[PBEsol] beta′-molybdic oxide (P2₁/c): atomic volume = 13.6 Å³ per atom [experimental value: volume 13.18 Å³/atom (diffraction)]
[MACE-MPA-0 (machine-learned potential)] Sn₂CoNi₉ (P4/mmm): bulk modulus K = 180 GPa